Computed values

formula & space group & system & theory & remark & result & lab value \\
\hline
GeSi$_3$O$_8$ & P321, trigonal & - & PBEsol & - & ρ$_{calc}$ 2.414 g/cc; nearest-neighbor distance averaged over all atoms 1.640 Å; cell parameter a 5.082 Å; lattice parameter c 17.52 Å & - \\
NiMnFe$_2$ & P4/mmm, tetragonal & - & PBEsol & doubtful & density of states N(E) averaged over approximately E$_F$ ± 0.4 eV 1.054 states/eV per atom; spin polarization near E$_F$ -17.81 %; largest atomic spin magnetic moment 2.532 Bohr magnetons & - \\
HfPtS2Te2 & - & sheet, +0.75% uniaxial strain along a shortest lattice vector & PBE & doubtful & density of states N(E) averaged over approximately E$_F$ ± 0.2 eV 0.284 states/eV per atom & - \\
NbWTe4 & P-6m2, hexagonal & (0001) in-plane biaxial strain of -3% & LDA & - & density of states N(E) averaged over approximately E$_F$ ± 0.2 eV 0.686 states/eV per atom & - \\
VMn2P12 & C2/c & - & PBE & - & cell parameter a 15.92 Å; b 5.739 Å; lattice parameter c 10.55 Å; conventional-cell β 115.4 degrees & - \\
wurtzite InSb & - & applied [0001]–[11-20] shear of +0.75% & WC & - & calculated bandgap energy 0.00 eV & unstrained InSb (F-43m): band gap = 0.16 eV \\
AlAsO$_4$ & I-4, tetragonal & - & PBEsol & - & lowest Γ-point phonon frequency excluding acoustic modes (imaginary reported as negative) 135.3 1/cm; ⟨ε$_∞$⟩ 2.439; long-wavelength refractive index n$_∞$ averaged over polarisation directions 1.562; birefringence n$_∥$ − n$_⊥$ relative to the optic axis 0.010 & AlAsO4 (trigonal, P3121): refractive index = 1.596 (at 589.6 nm) \\
SnCdO$_2$ & P4/mmm, tetragonal & in the CdZnO$_2$ lattice & PBE & - & nearest-neighbor distance averaged over all atoms 2.293 Å; avg. NN distance at the Sn site (6 neighbors) 2.299 Å & - \\
VSiC$_2$ & P6$_3$mc, hexagonal & - & r2SCAN & - & volume per atom 11.0 Å3/atom & - \\
SrKCO$_3$F & P-6m2, hexagonal & biaxially strained by -2% in the (0001) plane & WC & - & calculated direct band gap 4.285 eV & unstrained SrKCO3F (P-6m2): optical gap = 6.36 eV (single crystal, UV transmission cut-off wavelength) \\
ordered In0.5Al0.25Ga0.25N & P3m1, no. 156 & - & GW (G0W0 from PBE) & - & calculated bandgap energy 1.36 eV & - \\
InGaN2 & I-42d & - & PBE & - & volume per atom 13.8 Å3/atom & - \\
AlBN$_2$ & P-6m2, hexagonal & - & GLLB-SC & - & calculated bandgap energy 5.14 eV & - \\
PtIrSi$_2$ & Pmn2$_1$, orthorhombic & - & PBEsol & - & calculated bandgap energy 0.00 eV & - \\
Hg$_3$S$_2$Se & C2, monoclinic & - & MACE-MPA-0+D3(BJ) (machine-learned potential) & - & Hill shear modulus 13.53 GPa; isotropic Young's modulus in the Voigt–Reuss–Hill (VRH) scheme 34.54 GPa; Poisson's ratio ν$_H$ in the Hill approximation 0.276; polycrystalline longitudinal sound velocity 2.296 km s⁻¹; transverse sound velocity v$_t$ of the polycrystalline aggregate 1.277 km s⁻¹; θ$_D$^el 145.1 K & - \\
TiSnC$_2$ & R-3m, rhombohedral & - & PBEsol & - & volume per atom 11.6 Å3/atom & - \\
3R-TaS2 & R3m & at 1 GPa & rev-vdW-DF2 & - & volume per atom 18.9 Å3/atom & TaS2 (Fmm2) at ambient pressure: volume = 35.06 Å³/atom (diffraction) \\
Co$_{12}$Fe$_5$Y$_2$ & R-3m, rhombohedral & - & PBE & - & largest atomic spin magnetic moment 2.560 Bohr magnetons & - \\
ZnSn$_7$O$_8$ & Cm, monoclinic & - & HSE06@PBE & - & calculated bandgap energy 1.17 eV & - \\
SiGe & Cc & -1% biaxial strain in the (010) plane & PBEsol & - & volume per atom 21.1 Å3/atom & - \\
Li$_2$H & P-3m1, trigonal & - & PBE+D3 & - & volume per atom 10.9 Å3/atom & - \\
GaCo$_4$Mn$_2$Ge & R-3m, rhombohedral & - & r2SCAN & - & density of states N(E) averaged over approximately E$_F$ ± 0.2 eV 0.426 states/eV per atom; spin polarization near E$_F$ 58.51 %; largest atomic spin magnetic moment 3.005 Bohr magnetons & - \\
Ga2Al3P2As3 & R3m & - & revPBE & - & volume per atom 23.2 Å3/atom & - \\
Ru$_2$SrBaO$_6$ & Amm2, orthorhombic & +1.5% [100] uniaxial strain & SevenNet-0 (machine-learned potential) & - & energy relative to the unstrained structure 1.454 meV per atom; uniaxial stress (+ tensile, − compressive) 2.314 GPa & - \\